DFT results

compound & symmetry & system & method & average volume per atom [Å3/atom] & experiment \\
\hline
CdI2-type SnSe$_2$ & - & -1.5% (0001) biaxial strain & SevenNet-0+D3(BJ) (machine-learned potential) & 24.6 & unstrained SnSe2 (P-3m1): volume = 25.74 Å³/atom (diffraction) \\
tetragonal Ag2 Cu2 F1 P1 & P4mm, no. 99 & - & SevenNet-l3i5 (machine-learned potential) & 15.4 & - \\
NaLi2F3 & P2/m & -0.5% biaxial strain in the (010) plane & PET-MAD-S 1.6 (machine-learned potential) & 9.5 & - \\
tetragonal Ag2 As1 K1 O4 & I$\bar{4}$2m, no. 121 & ε_[110] = -1.5%, uniaxial & SevenNet-0 (machine-learned potential) & 16.2 & unstrained Ag2 As1 K1 O4 (I-42m): volume = 15.42 Å³/atom (293 K, diffraction) \\